## LuAM [P21/c]
an estimate of Ce³⁺'s light (r²SCAN+U ΔSCF and a learned potential's force constants) results
estimated Stokes shift of Ce³⁺: 0.19 eV
estimated width of each of Ce³⁺'s two emission bands at 300 K: 184 meV

## La2SF4 [R-3m]
an estimate of Ce³⁺'s light (PBEsol ΔSCF and a learned potential's force constants) results
estimated Stokes shift of Ce³⁺: 0.39 eV
estimated width of each of Ce³⁺'s two emission bands at 300 K: 245 meV

## pyrochlore Y2Hf2O7 [Fd-3m]
an estimate of Ce³⁺'s light (PBEsol ΔSCF and a learned potential's force constants) results
estimated Stokes shift of Ce³⁺: 0.21 eV
estimated width of each of Ce³⁺'s two emission bands at 300 K: 193 meV

## Sr2OsH6 (strontium osmium hydride) [Fm-3m]
an estimate of Ce³⁺'s light (PBEsol ΔSCF and a learned potential's force constants) results
estimated Stokes shift of Ce³⁺: 0.09 eV
estimated width of each of Ce³⁺'s two emission bands at 300 K: 125 meV

## tricalcium aluminate [I4/mmm]
an estimate of Ce³⁺'s light (r²SCAN+U ΔSCF and a learned potential's force constants) results
estimated Stokes shift of Ce³⁺: 0.25 eV
estimated width of each of Ce³⁺'s two emission bands at 300 K: 221 meV

## barium tetragermanate [P321]
an estimate of Ce³⁺'s light (r²SCAN+U ΔSCF and a learned potential's force constants) results
estimated Stokes shift of Ce³⁺: 0.15 eV
estimated width of each of Ce³⁺'s two emission bands at 300 K: 158 meV

## SrLaAlO4 [P212121]
an estimate of Ce³⁺'s light (PBEsol ΔSCF and a learned potential's force constants) results
estimated Stokes shift of Ce³⁺: 0.38 eV
estimated width of each of Ce³⁺'s two emission bands at 300 K: 246 meV

## KLuZnSe3 [Cmcm]
an estimate of Ce³⁺'s light (r²SCAN+U ΔSCF and a learned potential's force constants) results
estimated Stokes shift of Ce³⁺: 0.10 eV
estimated width of each of Ce³⁺'s two emission bands at 300 K: 124 meV

## NaCaLuF6 (sodium calcium lutetium fluoride) [P3]
an estimate of Ce³⁺'s light (r²SCAN+U ΔSCF and a learned potential's force constants) results
estimated Stokes shift of Ce³⁺: 0.28 eV
estimated width of each of Ce³⁺'s two emission bands at 300 K: 212 meV

## sodium lutetium sulfide [R-3m]
an estimate of Ce³⁺'s light (PBEsol ΔSCF and a learned potential's force constants) results
estimated Stokes shift of Ce³⁺: 0.18 eV
estimated width of each of Ce³⁺'s two emission bands at 300 K: 171 meV

## Gd2Hf2O7 [Fd-3m]
an estimate of Ce³⁺'s light (r²SCAN+U ΔSCF and a learned potential's force constants) results
estimated Stokes shift of Ce³⁺: 0.17 eV
estimated width of each of Ce³⁺'s two emission bands at 300 K: 166 meV

## B2 Gd2 Ge1 O8 [P21/c]
an estimate of Ce³⁺'s light (r²SCAN+U ΔSCF and a learned potential's force constants) results
estimated Stokes shift of Ce³⁺: 0.56 eV
estimated width of each of Ce³⁺'s two emission bands at 300 K: 301 meV

## Sr3Ga3SbSi2O14 [P321]
an estimate of Ce³⁺'s light (r²SCAN+U ΔSCF and a learned potential's force constants) results
estimated Stokes shift of Ce³⁺: 0.39 eV
estimated width of each of Ce³⁺'s two emission bands at 300 K: 253 meV

## orthorhombic lanthanum lutetium oxide
an estimate of Ce³⁺'s light (r²SCAN+U ΔSCF and a learned potential's force constants) results
estimated Stokes shift of Ce³⁺: 0.31 eV
estimated width of each of Ce³⁺'s two emission bands at 300 K: 219 meV

## Gd1 Ge1 Na1 O4 [Pnma]
an estimate of Ce³⁺'s light (PBEsol ΔSCF and a learned potential's force constants) results
estimated Stokes shift of Ce³⁺: 0.45 eV
estimated width of each of Ce³⁺'s two emission bands at 300 K: 298 meV

## lutetium oxide [Ia-3]
an estimate of Ce³⁺'s light (r²SCAN+U ΔSCF and a learned potential's force constants) results
estimated Stokes shift of Ce³⁺: 0.40 eV
estimated width of each of Ce³⁺'s two emission bands at 300 K: 276 meV

## BaMg2Ga2N4 [Cm]
an estimate of Ce³⁺'s light (r²SCAN+U ΔSCF and a learned potential's force constants) results
estimated Stokes shift of Ce³⁺: 0.10 eV
estimated width of each of Ce³⁺'s two emission bands at 300 K: 129 meV

## NaYSe2 (sodium yttrium selenide) [Pmmn]
an estimate of Ce³⁺'s light (PBEsol ΔSCF and a learned potential's force constants) results
estimated Stokes shift of Ce³⁺: 0.29 eV
estimated width of each of Ce³⁺'s two emission bands at 300 K: 208 meV

## lanthanum zirconate [Fd-3m]
an estimate of Ce³⁺'s light (PBEsol ΔSCF and a learned potential's force constants) results
estimated Stokes shift of Ce³⁺: 0.13 eV
estimated width of each of Ce³⁺'s two emission bands at 300 K: 150 meV

## Cl3 Gd1 I3 Na3 [R3]
an estimate of Ce³⁺'s light (r²SCAN+U ΔSCF and a learned potential's force constants) results
estimated Stokes shift of Ce³⁺: 0.09 eV
estimated width of each of Ce³⁺'s two emission bands at 300 K: 116 meV

## Gd1 H1 O1 S1 [Pnma]
an estimate of Ce³⁺'s light (r²SCAN+U ΔSCF and a learned potential's force constants) results
estimated Stokes shift of Ce³⁺: 0.41 eV
estimated width of each of Ce³⁺'s two emission bands at 300 K: 271 meV

## RbYO2 (rubidium yttrium oxide) [R-3m]
an estimate of Ce³⁺'s light (r²SCAN+U ΔSCF and a learned potential's force constants) results
estimated Stokes shift of Ce³⁺: 0.34 eV
estimated width of each of Ce³⁺'s two emission bands at 300 K: 253 meV